Relaxed structures from a DFT study of interstitial Cl in Y3Al5O12 (Ia-3d)

They can include metastable forms and reference structures, such as a clean host or a free molecule. Learned potentials proposed many of the starting structures, and made any amorphous part.

A periodic cell (Al40ClO96Y24, charge -1), relaxed in r2SCAN with forces of up to 0.10 eV/Å left:
161
Lattice="0 0 -12.0104 0 12.0104 0 12.0104 0 0" pbc="T T T"
Al 8.999 1.521 -11.978
Y 8.993 10.531 -11.985
Al 5.973 11.957 -11.987
O 5.331 1.711 -11.704
O 0.615 7.799 -11.659
O 11.374 10.212 -11.651
Cl 6.696 4.181 -11.467
O 4.238 5.686 -11.466
O 7.756 0.414 -11.363
O 10.281 6.42 -11.45
O 1.745 11.6 -11.439
O 9.714 2.678 -10.84
O 2.395 3.393 -10.819
O 8.395 8.641 -10.794
O 3.566 9.32 -10.824
Y 0.039 3.001 -10.499
Al 11.97 8.99 -10.526
Y 5.972 9.05 -10.474
O 5.579 11.255 -10.252
O 11.608 0.592 -10.228
Al 5.843 2.526 -10.23
O 0.379 5.411 -10.233
O 6.374 6.665 -10.243
O 3.229 1.187 -9.684
O 8.753 4.894 -9.638
O 2.642 7.187 -9.631
O 9.335 10.801 -9.61
O 7.428 2.647 -9.412
O 4.728 3.684 -9.41
O 10.767 8.402 -9.379
O 1.165 9.551 -9.397
Al 4.472 0.022 -8.991
O 5.637 1.363 -8.984
Al 3 2.983 -9.003
Al 9.088 3.072 -9.011
Al 1.508 5.993 -9.005
Y 4.511 5.979 -9.032
Al 7.534 6.034 -9.045
Y 10.534 6.058 -9.007
Al 2.968 8.978 -9.044
Al 8.989 9.024 -8.995
Y 1.466 11.978 -9.035
Al 10.473 12.006 -9.002
Y 7.39 12.009 -8.92
O 1.213 2.406 -8.635
O 10.836 3.623 -8.632
O 4.784 8.399 -8.619
O 7.213 9.596 -8.599
O 3.241 10.739 -8.56
O 9.368 1.215 -8.382
O 2.618 4.78 -8.381
O 8.643 7.243 -8.39
O 6.407 5.398 -7.831
O 0.387 6.612 -7.792
O 11.624 11.399 -7.795
Y 6.084 3.07 -7.558
Al 0.017 2.998 -7.496
Al 6.02 8.942 -7.467
Y 0.011 9.02 -7.505
O 5.115 11.883 -7.383
O 3.627 2.607 -7.215
O 8.47 3.397 -7.195
O 2.398 8.613 -7.243
O 9.613 9.383 -7.209
O 1.84 0.345 -6.625
O 10.247 5.643 -6.602
O 4.235 6.362 -6.614
O 7.768 11.63 -6.581
O 11.431 1.772 -6.376
O 0.611 4.21 -6.363
O 6.671 7.7 -6.383
O 5.456 9.967 -6.164
Y 3.196 10.528 -6.181
Al 3.057 1.465 -5.983
Y 9.02 1.496 -6.033
Y 3.016 4.48 -6.027
Al 9.059 4.502 -5.975
Al 0.018 6.004 -6.01
Al 6.033 5.973 -6.024
Al 3.004 7.498 -6.018
Y 9.016 7.5 -6.011
Al 9 10.5 -5.986
Al 0.033 11.988 -6.013
Al 5.985 11.91 -5.873
O 6.583 1.752 -5.707
O 5.421 4.214 -5.655
O 0.604 10.22 -5.651
O 11.421 7.785 -5.638
O 7.822 5.603 -5.374
O 1.8 6.354 -5.409
O 10.218 11.642 -5.396
O 4.175 0.36 -5.161
O 2.406 2.626 -4.8
O 9.645 3.347 -4.775
O 3.582 8.61 -4.786
O 8.409 9.354 -4.776
Al 6.013 2.973 -4.554
Y 0.022 2.978 -4.512
Al 0.019 9.009 -4.519
Y 5.993 8.856 -4.448
O 0.378 0.596 -4.226
O 11.656 5.388 -4.225
O 5.653 6.558 -4.218
O 6.395 11.37 -4.159
O 8.632 1.202 -3.606
O 3.386 4.772 -3.614
O 9.38 7.209 -3.599
O 2.606 10.752 -3.571
O 4.803 2.397 -3.398
O 7.223 3.569 -3.395
O 1.203 8.368 -3.378
O 10.804 9.605 -3.385
Al 3.011 2.982 -3.02
Al 9.02 2.97 -3.009
Y 1.52 5.998 -3.026
Al 4.507 5.984 -3.005
Y 7.523 5.965 -3.002
Al 10.532 6.009 -3.023
Al 2.98 8.996 -3.031
Al 9.017 9.001 -2.997
Y 4.478 11.929 -2.977
Al 1.503 11.99 -3.011
Al 7.519 11.993 -2.977
Y 10.51 12 -3.015
O 10.813 2.384 -2.624
O 1.235 3.591 -2.645
O 7.242 8.378 -2.59
O 4.788 9.593 -2.636
O 2.631 1.204 -2.4
O 9.409 4.776 -2.414
O 3.381 7.207 -2.411
O 8.656 10.786 -2.391
O 6.373 0.583 -1.777
O 5.655 5.441 -1.777
O 11.66 6.602 -1.802
O 0.344 11.41 -1.796
Y 5.977 2.859 -1.58
Al 0.036 2.98 -1.511
Y 12.008 9.012 -1.518
Al 6.027 9.06 -1.51
O 8.418 2.631 -1.226
O 3.637 3.356 -1.231
O 9.626 8.651 -1.214
O 2.371 9.354 -1.231
O 10.197 0.374 -0.596
O 1.813 5.627 -0.627
O 7.813 6.383 -0.608
O 4.194 11.587 -0.613
O 0.602 1.775 -0.363
O 11.485 4.232 -0.396
O 5.37 7.892 -0.386
O 6.653 10.245 -0.387
Y 9.25 4.523 -0.08
Al 5.96 6.233 -0.074
Y 2.969 1.47 -0.001
Al 3.042 4.501 -0.02
Al 0.058 6.025 -0.012
Y 2.972 7.508 -0.023
Al 9.018 7.527 -0.001
Al 2.972 10.477 -0.004
Al 11.982 12 0

A periodic cell (Al20ClO48Y12, atomic moments summing to 0.9 μB), relaxed in r2SCAN with forces of up to 0.31 eV/Å left:
81
Lattice="6.0052 6.0052 -6.0052 6.0052 6.0052 6.0052 6.0052 -6.0052 -6.0052" pbc="T T T"
O 11.647 0.647 -10.268
Al 10.511 0.055 -9.045
O 13.242 2.455 -8.661
O 9.419 1.282 -8.432
Al 12.047 3.125 -7.566
O 8.457 3.456 -7.274
O 7.853 -0.3 -6.598
O 6.65 -4.201 -6.418
O 11.399 1.953 -6.437
O 12.674 4.298 -6.437
Al 11.995 0.283 -6.114
Y 9.015 1.584 -6.086
Y 15.028 4.57 -6.054
Al 9.085 -1.431 -6.03
Al 9.035 4.56 -6.043
Al 6.099 0.012 -5.932
O 6.592 1.837 -5.786
O 10.277 -0.238 -5.473
O 7.782 5.651 -5.469
O 13.792 6.455 -5.426
O 8.426 -2.56 -4.842
O 14.432 2.701 -4.832
O 9.608 3.411 -4.835
Al 5.996 3.035 -4.601
Y 6.052 -3.03 -4.517
Y 12.024 3.113 -4.527
O 12.4 0.751 -4.283
O 11.618 5.36 -4.329
O 6.405 -0.546 -4.217
O 8.645 1.265 -3.666
O 9.245 7.228 -3.741
O 15.384 4.855 -3.644
O 4.795 2.438 -3.45
O 7.193 3.609 -3.442
Al 3.079 -2.898 -3.076
Y 10.524 0.057 -3.08
Al 9.002 3.039 -3.067
Y 7.497 6.021 -3.072
Al 10.485 6.043 -3.12
Al 9.015 -2.953 -3.034
Y 4.507 0.057 -3.046
Al 7.535 0.058 -3.021
Al 15.021 3.076 -3.049
Y 13.485 6.095 -3.017
O 11.533 7.443 -2.796
O 4.836 -2.314 -2.7
O 10.809 2.479 -2.662
O 13.262 3.651 -2.657
O 9.319 4.823 -2.505
O 8.649 -1.15 -2.423
O 2.657 1.302 -2.439
O 6.389 0.665 -1.826
O 5.655 5.499 -1.809
O 11.593 5.765 -1.678
Y 5.984 2.948 -1.606
Y 12.121 9.229 -1.578
Al 12.058 3.024 -1.539
O 8.414 2.679 -1.278
O 3.664 3.438 -1.255
O 9.615 8.705 -1.259
O 4.227 -0.336 -0.683
O 10.231 0.434 -0.647
O 7.828 6.442 -0.644
O 11.476 4.14 -0.29
Y 9.253 4.576 -0.167
Al 6.007 0.016 -0.052
Al 12.014 0.061 -0.05
Y 2.979 1.543 -0.059
Al 9.013 1.571 -0.032
Al 9.045 7.58 -0.038
O 5.353 1.758 0.312
O 11.411 10.294 0.317
Cl 6.7 4.217 0.541
O 10.288 6.453 0.556
O 9.686 2.713 1.137
Al 5.818 2.531 1.807
O 8.715 4.919 2.348
O 7.423 2.562 2.559
O 4.747 3.738 2.572
Al 7.54 6.112 2.918
O 6.394 5.51 4.132

A periodic cell (Al40ClO96Y24, atomic moments summing to 0.9 μB), relaxed in r2SCAN:
161
Lattice="0 0 -12.0104 0 12.0104 0 12.0104 0 0" pbc="T T T"
Al 9.01 1.524 -11.992
Y 9.01 10.527 -11.998
O 5.345 1.693 -11.664
O 0.627 7.804 -11.653
O 11.388 10.216 -11.65
O 4.242 5.696 -11.456
O 7.778 0.402 -11.388
Cl 6.687 4.165 -11.433
O 10.279 6.417 -11.442
O 1.759 11.605 -11.442
O 9.71 2.679 -10.842
O 2.412 3.393 -10.819
O 8.412 8.648 -10.798
O 3.578 9.362 -10.807
Y 0.049 3.006 -10.505
Al 11.999 9.005 -10.52
Y 5.999 9.057 -10.493
O 5.601 11.299 -10.293
O 11.63 0.597 -10.23
Al 5.816 2.472 -10.17
O 0.388 5.417 -10.236
O 6.384 6.683 -10.248
O 3.248 1.173 -9.706
O 8.732 4.873 -9.625
O 2.643 7.212 -9.622
O 9.359 10.805 -9.611
O 7.42 2.527 -9.406
O 4.745 3.673 -9.387
O 10.791 8.408 -9.382
O 1.194 9.587 -9.384
Al 7.542 6.053 -9.05
Al 4.473 11.985 -9.065
Y 7.464 0.011 -8.96
Al 3.001 2.993 -9.002
Al 9.086 3.056 -9.026
Al 1.513 6.005 -9.006
Y 4.51 6 -9.039
Y 10.538 6.042 -9.009
Al 2.989 9.004 -9.018
Al 9.009 9.023 -9.001
Y 1.478 11.987 -9.024
Al 10.501 12.008 -9.005
O 5.548 1.373 -8.777
O 1.222 2.403 -8.64
O 10.839 3.626 -8.642
O 4.789 8.42 -8.636
O 7.236 9.595 -8.617
O 9.403 1.222 -8.384
O 2.627 4.791 -8.389
O 8.661 7.247 -8.392
O 3.295 10.779 -8.449
O 6.41 5.443 -7.828
O 0.389 6.616 -7.791
O 11.634 11.4 -7.788
O 5.575 11.707 -7.629
Al 0.022 3.004 -7.504
Y 6.122 3.152 -7.527
Y 0.004 9.011 -7.509
Al 6.012 8.988 -7.496
O 3.606 2.612 -7.221
O 8.465 3.405 -7.206
O 2.396 8.62 -7.226
O 9.635 9.386 -7.208
O 1.802 0.357 -6.604
O 10.252 5.649 -6.604
O 4.241 6.367 -6.619
O 7.832 11.645 -6.532
O 11.426 1.788 -6.375
O 0.621 4.214 -6.369
O 6.645 7.763 -6.381
O 5.368 10.07 -6.243
Al 3.028 1.481 -6.002
Y 9.053 1.502 -6.035
Y 3.018 4.484 -6.028
Al 9.055 4.516 -5.984
Al 0.023 6.004 -6.009
Al 6.029 6.013 -6.015
Al 3.012 7.489 -6.018
Y 9.022 7.509 -6.013
Y 3.006 10.487 -6.023
Al 9.046 10.504 -5.974
Al 0.021 12.006 -6.006
Al 6.045 11.937 -5.88
O 6.566 1.759 -5.733
O 5.43 4.233 -5.642
O 11.421 7.786 -5.637
O 0.618 10.217 -5.64
O 4.23 0.337 -5.37
O 7.817 5.627 -5.391
O 1.805 6.355 -5.405
O 10.258 11.642 -5.381
O 2.418 2.622 -4.794
O 9.64 3.363 -4.78
O 3.588 8.603 -4.781
O 8.417 9.364 -4.779
Al 6.014 2.975 -4.551
Y 0.023 2.996 -4.51
Y 6.01 8.917 -4.48
Al 0.013 9.002 -4.513
O 0.384 0.611 -4.219
O 11.664 5.393 -4.223
O 5.659 6.594 -4.219
O 6.392 11.375 -4.17
O 8.638 1.209 -3.617
O 3.402 4.774 -3.61
O 9.389 7.215 -3.604
O 2.621 10.774 -3.61
O 4.807 2.366 -3.409
O 7.221 3.573 -3.395
O 1.214 8.381 -3.378
O 10.808 9.608 -3.383
Y 10.522 -0.001 -3.009
Al 3.018 2.989 -3.02
Al 9.023 2.982 -3.014
Y 1.526 5.998 -3.017
Al 4.521 5.995 -3.006
Y 7.531 5.981 -3.008
Al 10.539 6.015 -3.021
Al 2.995 8.986 -3.016
Al 9.024 9.005 -3.001
Al 1.503 11.999 -3.008
Y 4.486 11.961 -3.005
Al 7.528 12 -2.986
O 4.791 9.609 -2.655
O 10.816 2.393 -2.629
O 1.246 3.596 -2.642
O 7.236 8.39 -2.619
O 2.64 1.204 -2.411
O 9.413 4.784 -2.416
O 3.389 7.208 -2.404
O 8.661 10.794 -2.396
O 6.375 0.595 -1.792
O 5.665 5.439 -1.776
O 11.668 6.61 -1.801
O 0.36 11.403 -1.797
Y 5.987 2.873 -1.568
Al 0.04 2.985 -1.514
Y 0 9.012 -1.516
Al 6.025 9.061 -1.528
O 8.418 2.637 -1.232
O 3.649 3.359 -1.231
O 9.627 8.651 -1.222
O 2.387 9.362 -1.239
O 10.214 0.378 -0.601
O 1.819 5.634 -0.621
O 7.814 6.387 -0.608
O 4.203 11.595 -0.649
O 0.614 1.778 -0.369
O 11.484 4.233 -0.397
O 5.373 7.895 -0.395
O 6.66 10.241 -0.405
Y 9.244 4.529 -0.088
Al 5.968 6.23 -0.072
Y 2.971 1.474 -0.011
Al 3.051 4.509 -0.019
Al 0.057 6.027 -0.011
Y 2.977 7.521 -0.007
Al 9.026 7.528 -0.004
Al 2.985 10.489 -0.018
Al 5.991 11.958 -0.011
Al 11.997 12.002 -0.003

A periodic cell (Al40ClO96Y24, charge +2, atomic moments summing to 0.9 μB), relaxed in r2SCAN:
161
Lattice="0 0 -12.0104 0 12.0104 0 12.0104 0 0" pbc="T T T"
Al 8.987 1.514 -11.999
O 5.338 1.663 -11.687
O 0.615 7.802 -11.654
O 11.405 10.23 -11.656
O 7.784 0.364 -11.379
O 4.233 5.685 -11.422
O 10.26 6.399 -11.435
O 1.791 11.659 -11.374
Cl 6.66 4.105 -11.333
O 9.657 2.676 -10.834
O 2.447 3.354 -10.789
O 8.41 8.642 -10.802
O 3.583 9.394 -10.787
Y 0.049 3.018 -10.53
Y 6.006 8.99 -10.527
Al 11.994 9.009 -10.525
O 5.664 11.313 -10.26
O 11.641 0.632 -10.231
O 0.382 5.401 -10.234
O 6.373 6.688 -10.245
Al 5.414 2.243 -10.057
O 3.646 1.257 -9.667
O 7.228 2.641 -9.581
O 8.701 4.846 -9.595
O 2.622 7.22 -9.625
O 9.428 10.764 -9.623
O 10.797 8.381 -9.39
O 1.179 9.605 -9.382
O 4.726 3.65 -9.276
Al 4.41 11.76 -9.155
Al 9.091 3.062 -9.053
Y 1.449 0.013 -8.987
Al 10.501 0.031 -9.033
Al 1.487 6.022 -9.005
Y 4.49 6.036 -9.023
Y 10.531 6.028 -9.009
Al 7.532 6.063 -9.047
Al 2.947 8.976 -9.014
Al 9.041 8.973 -9.016
Y 7.569 11.776 -8.994
Al 2.975 3.074 -8.932
O 10.846 3.589 -8.658
O 1.261 2.369 -8.647
O 4.772 8.428 -8.646
O 7.228 9.568 -8.631
O 9.296 1.226 -8.486
O 6.033 1.337 -8.467
O 2.603 4.82 -8.373
O 8.659 7.241 -8.396
O 3.251 10.749 -8.418
O 6.389 5.511 -7.809
O 0.368 6.626 -7.79
O 11.63 11.44 -7.811
O 5.443 0.187 -7.749
Al 0.033 2.993 -7.512
Al 5.987 8.99 -7.497
Y 11.997 9.004 -7.511
Y 6.113 3.319 -7.437
O 8.428 3.399 -7.263
O 3.613 2.632 -7.192
O 2.374 8.621 -7.219
O 9.615 9.394 -7.225
O 1.787 0.374 -6.616
O 10.238 5.641 -6.623
O 4.223 6.382 -6.608
O 7.765 11.633 -6.605
O 11.393 1.788 -6.402
O 0.62 4.21 -6.382
O 6.612 7.807 -6.356
O 5.378 10.208 -6.362
Al 12 0.008 -6.01
Al 3.013 1.493 -5.992
Y 8.998 1.503 -6.039
Y 2.993 4.507 -5.984
Al 9.033 4.518 -6.014
Al 0.005 6.006 -6.01
Al 5.998 6.07 -5.971
Al 2.992 7.5 -6.005
Y 9.021 7.514 -6.006
Y 2.963 10.492 -5.984
Al 9.007 10.509 -5.997
Al 6.008 11.971 -5.892
O 6.549 1.793 -5.714
O 0.586 10.231 -5.652
O 5.408 4.272 -5.586
O 11.4 7.791 -5.639
O 4.211 0.344 -5.37
O 7.794 5.633 -5.414
O 1.785 6.366 -5.395
O 10.21 11.659 -5.416
O 2.398 2.627 -4.784
O 9.599 3.359 -4.813
O 3.596 8.629 -4.79
O 8.399 9.38 -4.789
Al 5.991 2.985 -4.514
Y 12.008 3.002 -4.519
Y 5.997 8.991 -4.498
Al 12.004 9.01 -4.515
O 0.36 0.612 -4.23
O 11.645 5.389 -4.234
O 5.642 6.625 -4.192
O 6.381 11.389 -4.192
O 8.622 1.212 -3.637
O 3.388 4.786 -3.601
O 9.375 7.22 -3.616
O 2.607 10.785 -3.616
O 4.788 2.368 -3.382
O 7.206 3.583 -3.379
O 1.207 8.397 -3.387
O 10.793 9.622 -3.384
Al 1.486 -0.001 -3.018
Y 10.509 0.009 -3.011
Al 3 3.005 -3.017
Al 9.001 2.988 -3.026
Y 1.505 6.002 -3.014
Al 4.508 6.003 -2.983
Y 7.517 5.994 -3.01
Al 10.524 6.017 -3.029
Al 2.986 8.996 -3.012
Al 9.011 9.007 -3.011
Y 4.476 11.969 -3.006
Al 7.521 12.002 -2.999
O 4.776 9.624 -2.655
O 10.791 2.4 -2.645
O 1.224 3.603 -2.649
O 7.221 8.402 -2.637
O 2.627 1.209 -2.406
O 9.398 4.785 -2.425
O 3.369 7.218 -2.393
O 8.65 10.797 -2.396
O 6.373 0.586 -1.798
O 5.652 5.41 -1.752
O 11.654 6.607 -1.803
O 0.364 11.421 -1.787
Y 5.99 2.89 -1.541
Al 0.014 2.993 -1.53
Y 12.004 9.012 -1.523
Al 6.007 9.05 -1.539
O 8.396 2.63 -1.235
O 3.63 3.368 -1.226
O 9.617 8.637 -1.229
O 2.37 9.376 -1.228
O 10.21 0.385 -0.6
O 1.808 5.627 -0.603
O 7.793 6.368 -0.597
O 4.197 11.594 -0.635
O 0.609 1.789 -0.384
O 11.458 4.227 -0.395
O 5.361 7.872 -0.406
O 6.641 10.221 -0.397
Y 2.953 1.484 -0.093
Y 9.209 4.523 -0.109
Al 5.957 6.203 -0.063
Al 11.994 0.007 -0.006
Al 3.04 4.506 0.001
Al 0.039 6.026 -0.013
Y 2.959 7.521 -0.012
Al 9.017 7.514 -0.008
Al 2.968 10.499 -0.011
Y 9.026 10.509 -0.03
Al 6.011 11.948 -0.049

A periodic cell (Al40ClO96Y24, charge +4, atomic moments summing to 0.9 μB), relaxed in r2SCAN:
161
Lattice="0 0 -12.0104 0 12.0104 0 12.0104 0 0" pbc="T T T"
Al 11.982 0.004 -11.96
Al 6.191 0.052 -11.962
Al 9.052 1.519 -12.008
Y 9.001 4.502 -12.008
Al 12.002 5.982 -12.005
Y 2.996 7.47 -11.987
Al 8.985 7.484 -12.005
Y 9.041 10.48 -11.968
Y 3.018 1.559 -11.791
Al 3.036 10.495 -11.752
O 5.39 1.742 -11.655
O 6.59 4.194 -11.655
O 0.614 7.772 -11.637
O 11.397 10.211 -11.618
O 7.864 0.374 -11.378
O 4.198 5.617 -11.446
O 10.217 6.364 -11.416
O 1.79 11.642 -11.294
O 9.632 2.643 -10.793
O 2.39 3.42 -10.772
O 8.386 8.632 -10.8
O 3.689 9.314 -10.732
Al 6.007 2.99 -10.507
Y 11.987 3.028 -10.506
Al 0.009 8.987 -10.498
Y 6.033 8.959 -10.49
O 5.557 11.453 -10.299
O 11.629 0.63 -10.231
O 0.361 5.394 -10.227
O 6.36 6.598 -10.231
O 3.365 1.236 -9.581
O 8.626 4.788 -9.618
O 2.64 7.207 -9.624
O 9.36 10.789 -9.631
O 7.217 2.38 -9.383
O 4.785 3.605 -9.392
O 10.793 8.405 -9.371
O 1.243 9.602 -9.391
Al 10.473 0.011 -9.057
Y 1.477 0.014 -8.999
Al 4.507 0.017 -8.998
Y 7.513 0.002 -8.981
Al 9.003 3.01 -9.008
Al 2.993 3.05 -8.986
Al 1.489 6.009 -9.017
Y 4.509 5.994 -9.011
Al 7.5 6.004 -9.008
Y 10.492 6.009 -9.014
Al 3.008 8.964 -8.985
Al 9.005 9.006 -8.999
O 1.217 2.406 -8.635
O 10.786 3.62 -8.639
O 4.795 8.393 -8.605
O 7.213 9.641 -8.644
O 9.368 1.213 -8.399
O 2.623 4.806 -8.387
O 8.624 7.23 -8.405
O 3.372 10.803 -8.408
O 11.613 11.378 -7.867
O 5.635 0.596 -7.788
O 6.371 5.398 -7.788
O 0.365 6.643 -7.804
Al 0 3.032 -7.519
Y 6.021 3.036 -7.511
Al 6.022 9.01 -7.502
Y 11.996 8.995 -7.522
O 3.631 2.666 -7.243
O 8.393 3.373 -7.217
O 2.381 8.64 -7.231
O 9.617 9.392 -7.217
O 1.761 0.399 -6.622
O 10.219 5.663 -6.597
O 4.217 6.373 -6.626
O 7.807 11.655 -6.602
O 11.397 1.81 -6.383
O 0.594 4.263 -6.393
O 6.625 7.801 -6.369
O 5.413 10.239 -6.371
Al 11.899 12.005 -6.211
Al 3.03 1.534 -6.077
Y 2.997 4.545 -6.052
Y 3.076 10.481 -6.133
Al 6.038 0.004 -6.03
Y 8.985 1.524 -5.994
Al 8.982 4.532 -6.02
Al 6.005 6.012 -6.006
Al 12.009 6.069 -6.032
Al 2.998 7.493 -6.042
Y 9.002 7.521 -6.004
Al 9.024 10.522 -5.998
O 6.579 1.785 -5.622
O 5.375 4.23 -5.622
O 11.439 7.856 -5.629
O 0.634 10.343 -5.582
O 4.194 0.369 -5.4
O 7.775 5.646 -5.389
O 1.78 6.397 -5.397
O 10.257 11.665 -5.405
O 3.626 8.63 -4.852
O 2.407 2.651 -4.814
O 9.58 3.402 -4.784
O 8.412 9.406 -4.775
Al 5.975 3.012 -4.505
Y 11.855 3.244 -4.531
Y 6.062 8.993 -4.517
Al 0.02 9.07 -4.489
O 0.256 0.869 -4.249
O 11.618 5.471 -4.226
O 5.635 6.644 -4.212
O 6.417 11.415 -4.214
Cl 1.693 0.427 -4.054
O 8.667 1.201 -3.592
O 3.365 4.86 -3.631
O 9.36 7.238 -3.603
O 4.714 2.387 -3.367
O 7.189 3.573 -3.358
O 10.797 9.638 -3.355
O 2.83 10.681 -3.433
O 1.248 8.463 -3.341
Y 4.654 0.056 -3.115
Al 3.006 3.189 -3.068
Al 3.092 8.845 -3.115
Al 8.992 2.994 -2.984
Y 1.469 6.045 -3.008
Al 4.52 6.031 -3.003
Y 7.501 5.999 -3.005
Al 10.475 6.025 -2.991
Al 9.004 9.01 -2.999
Al 7.551 12.004 -2.981
Y 10.508 11.986 -2.904
O 2.276 1.01 -2.716
O 1.206 3.61 -2.696
O 4.795 9.554 -2.652
O 10.799 2.389 -2.635
O 7.228 8.423 -2.616
O 9.367 4.783 -2.405
O 3.366 7.219 -2.371
O 8.662 10.801 -2.35
Al 2.113 11.154 -1.864
O 6.363 0.571 -1.768
O 5.611 5.366 -1.795
O 11.626 6.611 -1.788
O 0.399 11.342 -1.727
Al 0.027 2.979 -1.513
Y 6.007 3.022 -1.495
Y 11.899 8.914 -1.467
Al 6.009 8.999 -1.484
O 8.389 2.612 -1.211
O 3.492 3.266 -1.247
O 9.604 8.625 -1.205
O 2.328 9.515 -1.098
O 3.67 11.689 -0.971
O 10.251 0.371 -0.607
O 1.777 5.634 -0.644
O 7.773 6.359 -0.614
O 0.679 1.759 -0.391
O 11.424 4.196 -0.387
O 5.39 7.782 -0.373
O 6.525 10.266 -0.363
Al 2.973 4.497 -0.035
Al 5.995 5.992 -0.005

A periodic cell (Al20ClO48Y12, charge +1), relaxed in r2SCAN with forces of up to 0.42 eV/Å left:
81
Lattice="6.0052 6.0052 -6.0052 6.0052 6.0052 6.0052 6.0052 -6.0052 -6.0052" pbc="T T T"
O 11.672 0.648 -10.241
Al 10.525 0.017 -9.069
Al 9 -2.945 -8.988
O 13.293 2.438 -8.67
O 9.423 1.239 -8.436
Al 12.071 3.005 -7.52
O 8.434 3.376 -7.216
O 7.939 -0.352 -6.66
O 6.599 -4.194 -6.39
O 12.635 4.267 -6.426
O 11.467 1.81 -6.346
Al 6.254 -0.042 -6.098
Al 6.004 -5.983 -5.997
Al 9.106 -1.492 -6.046
Y 9.076 1.536 -6.031
Al 9.016 4.533 -6.015
Y 15.009 4.524 -5.985
O 6.681 1.77 -5.681
O 10.291 -0.346 -5.405
O 7.817 5.68 -5.428
O 13.815 6.395 -5.438
O 8.409 -2.607 -4.878
O 9.625 3.417 -4.805
O 14.182 2.792 -4.691
Al 6.016 2.985 -4.552
Y 6.014 -2.983 -4.527
Y 11.926 3.197 -4.485
O 6.362 -0.539 -4.296
O 11.65 5.45 -4.267
O 8.68 1.253 -3.685
O 15.4 4.812 -3.654
O 9.434 7.278 -3.603
O 4.769 2.406 -3.433
O 7.236 3.604 -3.414
O 13.26 8.382 -3.422
Al 9.034 -2.907 -3.173
Al 7.514 0.07 -3.093
Y 13.561 6.043 -3.072
Al 3.048 -3.017 -3.027
Y 4.518 -0.047 -2.961
Y 10.514 0.009 -3.03
Al 9.008 3.013 -3.046
Y 7.534 6.042 -3.018
Al 10.55 6.038 -3.013
O 4.838 -2.419 -2.651
O 10.824 2.399 -2.661
O 13.218 3.702 -2.581
O 8.648 -1.141 -2.546
O 2.641 1.233 -2.398
O 9.407 4.812 -2.427
O 5.598 5.369 -1.858
O 6.4 0.629 -1.844
O 11.775 6.539 -1.834
Y 6.016 2.98 -1.582
Y 12.15 9.104 -1.571
Al 12.013 3.033 -1.504
O 9.811 9.085 -1.494
O 8.433 2.605 -1.281
O 3.66 3.374 -1.247
O 7.66 6.293 -0.676
O 4.233 -0.363 -0.631
O 10.231 0.357 -0.621
O 11.419 4.287 -0.378
Cl 9.932 7.74 -0.448
Al 6.031 0.031 -0.056
Y 9.016 4.461 -0.098
Al 5.948 5.916 -0.124
Y 3.031 1.513 -0.028
Al 9.032 1.503 -0.044
O 5.417 1.783 0.31
O 6.642 4.178 0.274
O 11.465 10.244 0.359
Al 8.173 7.156 0.767
O 9.768 6.285 0.959
O 9.637 2.648 1.164
Al 6.062 2.987 1.427
O 6.679 6.603 1.709
O 4.866 3.707 2.472
O 8.614 4.711 2.515
Al 7.56 5.944 3.125
O 6.346 5.421 4.226

A periodic cell (Al20ClO48Y12, charge +2, atomic moments summing to 0.9 μB), relaxed in r2SCAN with forces of up to 0.25 eV/Å left:
81
Lattice="6.0052 6.0052 -6.0052 6.0052 6.0052 6.0052 6.0052 -6.0052 -6.0052" pbc="T T T"
O 11.613 0.66 -10.218
Al 10.501 0.019 -9.01
O 13.232 2.444 -8.643
O 9.373 1.28 -8.42
Al 12.015 3.023 -7.51
Cl 9.506 4.696 -6.951
O 8.07 3.325 -6.777
O 7.821 -0.351 -6.624
O 6.64 -4.195 -6.369
O 11.41 1.804 -6.381
O 12.591 4.27 -6.402
Al 9.023 -1.496 -6.014
Y 9.095 1.434 -6.001
Y 15.019 4.517 -6.016
O 6.501 1.728 -5.608
O 10.26 -0.397 -5.411
O 13.869 6.405 -5.381
O 7.732 5.753 -5.251
Al 8.164 4.089 -5.125
O 8.405 -2.608 -4.793
O 14.412 2.669 -4.798
O 9.636 3.281 -4.648
Y 6.045 -2.97 -4.547
Al 5.836 2.934 -4.544
Y 12.011 3.026 -4.5
O 11.643 5.435 -4.268
O 6.386 -0.624 -4.236
O 12.396 0.602 -4.223
O 8.687 1.178 -3.608
O 7.239 3.608 -3.641
O 15.383 4.804 -3.591
O 9.392 7.262 -3.615
O 13.268 8.46 -3.351
O 4.746 2.407 -3.329
Y 4.522 0.123 -3.184
Al 9.032 -2.971 -3.013
Al 7.54 -0.025 -3.035
Y 10.552 -0.029 -3.003
Al 14.976 3.023 -2.986
Al 10.497 6.006 -3.044
Y 13.509 6.009 -2.992
Al 9.117 2.905 -2.915
Y 7.48 6.183 -2.9
O 4.779 -2.447 -2.694
O 10.845 2.361 -2.579
O 13.224 3.646 -2.644
O 8.659 -1.224 -2.396
O 2.62 1.225 -2.424
O 9.325 4.801 -2.444
O 6.465 0.675 -1.829
O 5.641 5.403 -1.8
O 11.634 6.594 -1.819
Y 5.999 3.022 -1.492
Al 12.05 3.019 -1.498
Y 11.93 8.961 -1.519
O 8.377 2.647 -1.258
O 3.602 3.363 -1.207
O 9.608 8.648 -1.22
O 4.467 0.029 -0.773
O 10.237 0.366 -0.645
O 7.782 6.414 -0.613
O 11.416 4.241 -0.397
Al 9.036 1.505 -0.079
Y 9.013 4.541 -0.063
Al 6.166 0.091 0.023
Al 11.975 0.051 -0.01
Y 2.966 1.553 0.029
Al 6.024 6.009 0.015
Al 12.02 5.993 -0.041
Al 8.987 7.536 -0.005
O 6.66 4.247 0.344
O 5.5 1.848 0.371
O 11.405 10.232 0.361
O 10.203 6.392 0.576
O 9.662 2.647 1.091
Al 6.056 3.064 1.503
O 8.66 4.767 2.345
O 4.809 3.626 2.617
Al 9.046 2.943 2.754
Al 7.524 5.989 2.998
O 6.41 5.402 4.24
